ZnNbSc2 [P4/mmm], (110) surface, 4.3 Å film
functional: DFT-PBEsol
work function: 3.64 eV

LiCNS [Pnma]
functional: DFT-r2SCAN
lattice constant a: 12.44 Å
lattice constant b: 3.668 Å
lattice constant c: 5.292 Å
experiment: a = 12.151, b = 3.736 Å (single crystal, single-crystal X-ray diffraction, on the paper's own axes)

Hf3Sb [I-4], (110) surface, 15.7 Å film
functional: DFT-HSE06
work function: 3.55 eV

MoSc2CaO6 [R3], nitrogen incorporated on the oxygen sublattice (4-fold site), 1 in 24
functional: DFT-r2SCAN
remark: doubtful: the cells may differ in a second way, such as a distortion that only some of them made, so their differences needn't come from the stated change
substitution energy: 2.64 eV

CuSiO3 [P21/m]
functional: rev-vdW-DF2
remark: not the ground state
largest spin moment on one atom: 0.634 μB

Ga2LaSi2 [P-3m1]
functional: DFT-PBEsol
lowest optical phonon at the zone centre (negative if imaginary): 82.94 cm⁻¹

Ga4NP2As [Pm], neutral phosphorus-site vacancy (site 1 of 2), 32-atom cell, from the pure elements
functional: r2SCAN+D3(BJ)-ATM
defect formation energy: 3.00 eV

SrHOBr [C2/m], (010) surface, 6.4 Å film
functional: MS1
electron affinity: 1.32 eV

Cs3CoH6 [Fm-3m]
functional: MS-B86bl
remark: doubtful: it includes the strain energy of another functional's geometry
energy of formation: -0.14 eV/atom

TiPb3O5 [P21], antimony incorporated on the lead sublattice (site 2 of 3), 1 in 12
functional: DFT-r2SCAN
lattice constant a: 5.420 Å
lattice constant b: 10.60 Å
lattice constant c: 5.601 Å
mean distance from the doped site to its 4 nearest neighbours: 2.122 Å
change in volume per atom: -1.124 %

ordered W0.75Mo0.25Se0.5Te1.5 [P-6m2], neutral selenium antisite on the tellurium site (site 1 of 3), 36-atom cell, from the pure elements
functional: PET-OMAD-S (machine-learned potential)
remark: doubtful: it includes the strain energy of another functional's geometry
defect formation energy: -0.72 eV

SnHfS3Se [P-1], chlorine incorporated on the sulfur sublattice (site 1 of 3), 1 in 12
functional: DFT-PBEsol
computed widest gap near the Fermi level: 0.219 eV
computed gap between filled and empty levels: 0.000 eV

Ga2MnMg6, slab model of the (10-10) surface, about 14 Å thick (on the ordered crystal's own axes), with Sn for the outermost Ga
functional: DFT-PBEsol
net moment: 0.33 μB/atom

Mo3Ta [P4/nmm], (100) surface, 9.5 Å film
functional: DFT-PBEsol
density of states within about 0.2 eV of the Fermi level: 0.964 states/eV per atom

Ga3Co4Ta [I4/mmm], (100) surface, 10.2 Å film
functional: DFT-r2SCAN
net moment: 0.40 μB/atom

HRhS2 [Pmn21], sheet, 1 layer
functional: r2SCAN+D3(BJ)
cleavage energy: 0.39 J/m2